Calculated properties

Compound  Space group  System  Method  Remark  Result  measured
tetragonal La1 N4 P1 Zn2  I-42m  electrons  HSE06 + SOC  -  Seebeck coefficient S at T = 600 K and doping concentration 1e+18 cm⁻³ -444 uV/K; Seebeck coefficient S at T = 600 K and doping concentration 1e+19 cm⁻³ -251 uV/K; Seebeck coefficient S at T = 600 K and doping concentration 1e+20 cm⁻³ -97 uV/K  -
tetragonal Ca2 N1 Sb1 Zn1  P4/mmm  -  r2SCAN + SOC  The undoped crystal's own electrons and holes change the coefficient by 10 μV/K or more up to 10²¹ per cm³ at 300 K, up to 10²¹ at 600 K and up to 10²¹ at 900 K, and the second set's often at heavier doping and lower temperature too. Those values hang on the overlap, and on giving electrons and holes the same relaxation time. r2SCAN can close a real gap. HSE06 gives these bands no gap  S_undoped(300 K) with DOS scattering -14 uV/K; S_undoped(600 K) with DOS scattering -30 uV/K; S_undoped(900 K) with DOS scattering -34 uV/K  -
monoclinic strontium magnesium diphosphate (SrMgP2O7)  P2_1/c  at 600 K  r2SCAN  -  phonon frequency at 50% of cumulative κ_lat (grain size 100 nm) 65 cm^-1; phonon frequency at 90% of cumulative κ_lat (grain size 100 nm) 302 cm^-1  -
tetragonal Cu1 O1 Rb1  I4/mmm  -  r2SCAN  -  orientation-averaged linear expansion coefficient α(300 K) 19.5 ppm/°C; direction-averaged linear thermal expansivity at 300 K from a full quasi-harmonic calculation 22.0 ppm/°C; thermodynamic Gruneisen parameter (300 K) 1.06; thermal pressure slope αV·KT at 300 K 1.8 MPa/K; relative volume increase due to zero-point motion 0.74 % of volume; equilibrium volume at 300 K 22.24 Å^3/atom  volume = 22.04 Å³/atom (diffraction)
monoclinic Co4 O8 Zn1  C2/m  at 600 K  r2SCAN+U  -  median heat-carrier speed in the least thermally conductive direction 3.0 km/s; median relaxation time of heat-carrying phonons along the lowest-κ direction 4.0 ps  -
hexagonal Nb3 S6 Sn1  P6_322  holes  HSE06 + SOC  -  Seebeck coefficient S at T = 300 K and doping concentration 1e+18 cm⁻³ 12 uV/K; Seebeck coefficient S at T = 300 K and doping concentration 1e+19 cm⁻³ 12 uV/K; Seebeck coefficient S at T = 300 K and doping concentration 1e+20 cm⁻³ 11 uV/K; Seebeck coefficient S at T = 300 K and doping concentration 1e+21 cm⁻³ 9 uV/K  -
orthorhombic Au1 La1 O1 Se1  Cmme  -  r2SCAN  -  formation energy per atom -2.17 eV atom⁻¹  -
Ag2Ga2TeSe3  C2  electrons  HSE06 + SOC  -  max. power factor/τ (T = 300 K) 1.3 ×10¹⁰ W/(m K² s); max. power factor/τ (T = 600 K) 3.6 ×10¹⁰ W/(m K² s); max. power factor/τ (T = 900 K) 6.5 ×10¹⁰ W/(m K² s)  -
orthorhombic Cr1 O4 W1  Cmmm  -  PBEsol+U  without LO-TO splitting  top zone-centre optical mode 800 cm^-1  -
orthorhombic Ge1 S4 Sc2  Pnma  -  r2SCAN  -  Sc RMS displacement per axis at 0 K 0.048 Å; Ge RMS displacement per axis at 0 K 0.056 Å; S RMS displacement per axis at 0 K 0.053 Å  -
tetragonal ordered Sn0.25Ge0.25Si0.5  I-42d  electrons  r2SCAN + SOC  The undoped crystal's own electrons and holes change the coefficient by 10 μV/K or more up to 10¹⁹ per cm³ at 900 K, and the second set's often at heavier doping and lower temperature too. Those values hang on the gap, and on giving electrons and holes the same relaxation time. r2SCAN usually makes a gap too narrow. HSE06 gives these bands a gap of 0.97 eV  Seebeck coefficient S at T = 300 K and doping concentration 1e+18 cm⁻³ -444 uV/K; Seebeck coefficient S at T = 300 K and doping concentration 1e+19 cm⁻³ -257 uV/K; Seebeck coefficient S at T = 300 K and doping concentration 1e+20 cm⁻³ -125 uV/K; Seebeck coefficient S at T = 300 K and doping concentration 1e+21 cm⁻³ -51 uV/K  -
YCuS2  P212121  -  r2SCAN  -  0 K compliance matrix element S11 15.5 1/TPa; 0 K compliance matrix element S22 13.6 1/TPa; 0 K compliance matrix element S33 12.1 1/TPa; 0 K compliance matrix element S12 -5.61 1/TPa; 0 K compliance matrix element S13 -5.66 1/TPa; 0 K compliance matrix element S23 -2.94 1/TPa  -